Calculated properties

[GGA-PBEsol] Zn2Be2STe3 (Pm, #6): electron effective mass m* = 0.19 m_0
[HSE] AgZr3 (P-6m2): theoretical electronic band gap = 0.00 eV
[r²SCAN] ZnBeS2 (Pmn21, #31): theoretical electronic band gap = 3.30 eV
[GGA-PBEsol] ZnCuZr4 (P4/mmm, #123): formation energy from the elements = -0.16 eV per atom
[WC] HfLa2MgO6 (R-3, #148): hole effective mass (harmonic mean over directions) = 1.056 m_0
[GGA-PBEsol] NaGaAs (C2/m), at 3 GPa: theoretical electronic band gap = 0.25 eV
[PET-MAD-S 1.6+D3(BJ) (machine-learned potential)] Al4N3P (Pm, #6): lowest zone-center optical phonon frequency (negative if imaginary) = 181.3 1/cm
[PET-MAD-S 1.6 (machine-learned potential)] InVO4 (I41/a), on the lattice of ScVO4: lowest zone-center optical phonon frequency (negative if imaginary) = 138.7 1/cm
[HSE] AgAuCuSbTe4 (P222) (remark: without LO-TO splitting): maximum zone-center phonon frequency (no LO-TO splitting) = 151 1/cm
[r²SCAN] rock-salt BaTe, at 0.5 GPa: cell volume per atom = 43.4 Å3/atom [lab value: BaTe (Fm-3m) at ambient pressure: volume = 42.62 Å³/atom (diffraction)]
[BLYP] MgAgCsTe2 (I-4m2, #119): theoretical electronic band gap = 1.72 eV
[PET-OMat-S (machine-learned potential)] Sr3Ag2Sn2P4 (P-3m1): arithmetic mean of the Voigt and Reuss shear moduli = 18.38 GPa, Young's modulus E in the Hill approximation = 48.34 GPa, C11 = 75.81 GPa, C12 = 49.75 GPa, C13 = 25.90 GPa, C33 = 53.36 GPa
[GGA-PBEsol] HfTeH2 (R3m): arithmetic mean of the Voigt and Reuss shear moduli = 66.79 GPa, Young's modulus E in the Hill approximation = 164.0 GPa, C11 = 216.9 GPa, C12 = 52.18 GPa, C13 = 35.59 GPa
[HISS] černýite (SnCdCu2S4): theoretical electronic band gap = 1.81 eV [lab value: band gap = 1.45 eV]
[GGA-PBEsol] IrKS2 (P63/mmc, #194): formation energy from the elements = -0.78 eV per atom
[MACE-MPA-0 (machine-learned potential)] VAl2Ga3Fe6 (Immm, #71): cell volume per atom = 12.1 Å3/atom
[HSE03] AgPdLu2 (P4/mmm, #123): C33 = 115.2 GPa, C44 = 35.39 GPa, Poisson's ratio (Voigt–Reuss–Hill average) = 0.313, polycrystalline longitudinal elastic wave velocity v_l = 3.483 km s⁻¹, speed of sound (shear waves, polycrystal) = 1.818 km s⁻¹, Debye temperature (elastic) = 217.2 K
[r²SCANh] AsN (Cm, #8): theoretical electronic band gap = 2.38 eV
[r²SCAN] AgAlS2 (P3m1), +3% biaxial strain in the (0001) plane, other dimensions held: E_strained − E_unstrained = 18.25 meV atom⁻¹, mean biaxial stress (tension positive) = 4.971 GPa
[OFR2] Ti2W2S7Se (P3m1, #156): N(E) within ~0.4 eV of E_F = 0.263 states/eV per atom
[r²SCAN+D3(BJ)] In2Te5 (C2/m, #12), +1.5% uniaxial deformation along [010]: theoretical minimum vertical band gap = 1.254 eV
[r²SCAN] BeMn3Se4 (R3m) (remark: not the ground state): cell volume per atom = 23.6 Å3/atom
[GGA-PBEsol] ZnNi2Sc3 (P4/mmm, #123), biaxially strained by -1.2% in the (100) plane (remark: without LO-TO splitting): maximum zone-center phonon frequency (no LO-TO splitting) = 279 1/cm
[GGA-PBEsol] Zn2Hg2CdSe5 (R3m, #160) (remark: without LO-TO splitting): maximum zone-center phonon frequency (no LO-TO splitting) = 222 1/cm